Calculated properties

- Al5GaY2 (space group Amm2): GGA-PBEsol resistivity ρ at 300 K 19.1 uOhm cm
- Hg2ErLi (space group Fm-3m): r²SCAN resistivity ρ at 300 K 22.5 uOhm cm
- V2Be3Si (space group R-3m): r²SCAN resistivity ρ at 300 K 12.8 uOhm cm
- Sc3O4 (space group Cmcm): r²SCAN resistivity ρ at 300 K 57.8 uOhm cm
- PtPd2TbB (space group P4mm): r²SCAN resistivity ρ at 300 K 11.6 uOhm cm
- Ga6Zn8Cu3Y2 (space group R-3m): r²SCAN resistivity ρ at 300 K 18.4 uOhm cm
- Hf2Nb9Tc (space group Pmm2): r²SCAN resistivity ρ at 300 K 48.7 uOhm cm
- Au9RhY5 (space group Cm): r²SCAN resistivity ρ at 300 K 25.7 uOhm cm
- Ti5B4C3 (space group P-3m1): r²SCAN resistivity ρ at 300 K 8.1 uOhm cm
- AcPdGe3 (space group I4mm): r²SCAN resistivity ρ at 300 K 15.8 uOhm cm
- half-Heusler SnCuMg: r²SCAN resistivity ρ at 300 K 5.8 uOhm cm
- BeTbGeH (space group P4/nmm): r²SCAN resistivity ρ at 300 K 56.6 uOhm cm
- WTaCN (space group Pmm2): r²SCAN resistivity ρ at 300 K 23.1 uOhm cm
- Zr3MgN4 (space group Pm-3m): r²SCAN resistivity ρ at 300 K 16.8 uOhm cm
- Ni2CaNaH6 (space group Fm-3m): GGA-PBEsol resistivity ρ at 300 K 2.0 uOhm cm
- ZrSiS (space group P4/nmm): r²SCAN resistivity ρ at 300 K 19.2 uOhm cm; vs experiment: resistivity 15 μΩ cm (tetragonal layered, single crystal, in the basal plane, 300 K, electrical transport)
- Zr4ScB4C3 (space group P3m1): r²SCAN resistivity ρ at 300 K 49.9 uOhm cm
- Ru3ReSi4 (space group Im-3m): r²SCAN resistivity ρ at 300 K 12.2 uOhm cm
- Ta9IrSb2 (space group P-3): GGA-PBEsol resistivity ρ at 300 K 291.8 uOhm cm
- Zn5Cu6Mg (space group P-3m1): r²SCAN resistivity ρ at 300 K 5.1 uOhm cm
- Ca2Cu9Au (space group Pmmm): GGA-PBEsol resistivity ρ at 300 K 6.4 uOhm cm
- Li2Zr3N4 (space group R-3m): r²SCAN resistivity ρ at 300 K 88.1 uOhm cm
- Zn9Cu6Mg2Ca2 (space group R-3m): GGA-PBEsol resistivity ρ at 300 K 12.6 uOhm cm
- CoMoB (space group Pnma): r²SCAN resistivity ρ at 300 K 40.5 uOhm cm